Calculated properties

Within r2SCAN meta-GGA, α-rhombohedral boron (-0.75% [11-20] uniaxial strain) (remark: without LO-TO splitting) is found to have a highest Γ-point phonon frequency of 1197 cm^-1.

La2TeSeH2 (P-6m2) was studied in PET-OMat-S (machine-learned potential) (remark: without LO-TO splitting), where its highest Γ-point phonon frequency equals 937 cm^-1.

Sr2H2BrI (P4mm) was studied in GGA-PBEsol (remark: without LO-TO splitting), where its highest Γ-point phonon frequency equals 898 cm^-1.

Cs2SrMgBi2 (P-4m2) was studied in r2SCAN meta-GGA (remark: without LO-TO splitting), where its highest Γ-point phonon frequency equals 177 cm^-1.

Ti2Rh (I4/mmm) (biaxially strained by -2.4% in the (001) plane) was studied in GGA-PBEsol (remark: without LO-TO splitting), where its highest Γ-point phonon frequency equals 349 cm^-1.

Within GGA-PBEsol, CdIn4P4Se (R3m) (+2.4% shear deformation between [1-100] and [11-20]) (remark: without LO-TO splitting) is found to have a highest Γ-point phonon frequency of 323 cm^-1.

D019 MoIr3 was studied in GGA-PBEsol (remark: without LO-TO splitting), where its highest Γ-point phonon frequency equals 223 cm^-1.

Within PET-OMat-S (machine-learned potential), CdZn3Se2Te2 (Pm) (remark: without LO-TO splitting) is found to have a highest Γ-point phonon frequency of 197 cm^-1.

Ca3Hf3Sb2P4 (P-1) was studied in r2SCAN meta-GGA (remark: without LO-TO splitting), where its highest Γ-point phonon frequency equals 327 cm^-1.

MgPbCdSnTe4 (P2/m) was studied in r2SCAN meta-GGA (remark: without LO-TO splitting), where its highest Γ-point phonon frequency equals 172 cm^-1.

Within GGA-PBEsol, Hf3Bi (Pm-3n) (remark: without LO-TO splitting) is found to have a highest Γ-point phonon frequency of 194 cm^-1.

Measurements on unstrained WF5 (C2/m) find a highest zone-centre phonon of 751 cm⁻¹ (powder, 295 K, ATR infrared spectroscopy). WF5 (C2/c) (+1.2% biaxial strain in the (001) plane) was studied in rVV10 (remark: without LO-TO splitting), where its highest Γ-point phonon frequency equals 686 cm^-1.

CaMg2Ag2 (I4/mmm) (under biaxial strain of +2% in the (100) plane, other dimensions fixed) was studied in PET-OMat-S (machine-learned potential) (remark: without LO-TO splitting), where its highest Γ-point phonon frequency equals 244 cm^-1.

SrLaAu2P2 (P-3m1) (-1.2% uniaxial strain along [11-20]) was studied in GGA-PBEsol (remark: without LO-TO splitting), where its highest Γ-point phonon frequency equals 268 cm^-1.

sodium bismuth sulfide (NaBiS2) (R-3m) was studied in GGA-PBEsol (remark: without LO-TO splitting), where its highest Γ-point phonon frequency equals 252 cm^-1.

LiSnAs (R-3m) (under biaxial strain of -3% in the (10-10) plane, other dimensions fixed) was studied in PET-OMAD-S (machine-learned potential) (remark: without LO-TO splitting), where its highest Γ-point phonon frequency equals 377 cm^-1.

Within r2SCAN meta-GGA, Ni8B3C (P422) (remark: without LO-TO splitting) is found to have a highest Γ-point phonon frequency of 561 cm^-1.

Within r2SCAN meta-GGA, InPdCu2Sn8 (I4/mmm) (remark: without LO-TO splitting) is found to have a highest Γ-point phonon frequency of 152 cm^-1.

Within HSE06 hybrid DFT, NaCrTiS4 (Cm) (remark: without LO-TO splitting) is found to have a highest Γ-point phonon frequency of 401 cm^-1.

When unstrained Fe3O4 (magnetite, Fd-3m) is measured, the highest zone-centre phonon is 664.9 cm⁻¹ (A1g Raman mode, Lorentzian fit, Raman spectroscopy). magnetite (Fe3O4) (Fd-3m) (+3% uniaxial strain along [001]) was studied in r2SCAN meta-GGA (remark: without LO-TO splitting), where its highest Γ-point phonon frequency equals 610 cm^-1.

MnPtO3 (R-3) was studied in CHGNet 0.3.0 (machine-learned potential) (remark: without LO-TO splitting), where its highest Γ-point phonon frequency equals 537 cm^-1.

Within PET-OMAD-S (machine-learned potential), Ge5SSe3Te (R3m) (-0.5% biaxial strain in the (0001) plane) (remark: without LO-TO splitting) is found to have a highest Γ-point phonon frequency of 246 cm^-1.

Sc3In3HfSe8 (R-3m) was studied in GGA-PBEsol (remark: without LO-TO splitting), where its highest Γ-point phonon frequency equals 269 cm^-1.

ZnAl3 (Cmmm) was studied in GGA-PBEsol (remark: without LO-TO splitting), where its highest Γ-point phonon frequency equals 345 cm^-1.

nickel monoaluminide (NiAl) (P63/mmc) was studied in r2SCAN meta-GGA (remark: without LO-TO splitting), where its highest Γ-point phonon frequency equals 313 cm^-1.

Within r2SCAN meta-GGA, Al2SbAs (P4/mmm) (+1.2% [110] uniaxial strain) (remark: without LO-TO splitting) is found to have a highest Γ-point phonon frequency of 279 cm^-1.

Measurements on unstrained AgGaS2 (I-42d) find a highest zone-centre phonon of 368.3 cm⁻¹ (E(TO) mode). chalcopyrite AgGaS2 (I-42d) (-0.75% uniaxial strain along [001]) was studied in HSE06 hybrid DFT (remark: without LO-TO splitting), where its highest Γ-point phonon frequency equals 362 cm^-1.

Within PET-MAD-S 1.6 (machine-learned potential), AlIn3P3Sb (Pm) (remark: without LO-TO splitting) is found to have a highest Γ-point phonon frequency of 412 cm^-1.

Ni2GaSi (P63/mmc) was studied in GGA-PBEsol (remark: without LO-TO splitting), where its highest Γ-point phonon frequency equals 368 cm^-1.

Y2AsN (P4/mmm) (under 10 GPa pressure) was studied in MACE-MPA-0 (machine-learned potential) (remark: without LO-TO splitting), where its highest Γ-point phonon frequency equals 322 cm^-1.

ZnAlAsTe (R3m) was studied in r2SCAN meta-GGA (remark: without LO-TO splitting), where its highest Γ-point phonon frequency equals 336 cm^-1.

Within GGA-PBEsol, Ca3Se2Te (P-3m1) (remark: without LO-TO splitting) is found to have a highest Γ-point phonon frequency of 245 cm^-1.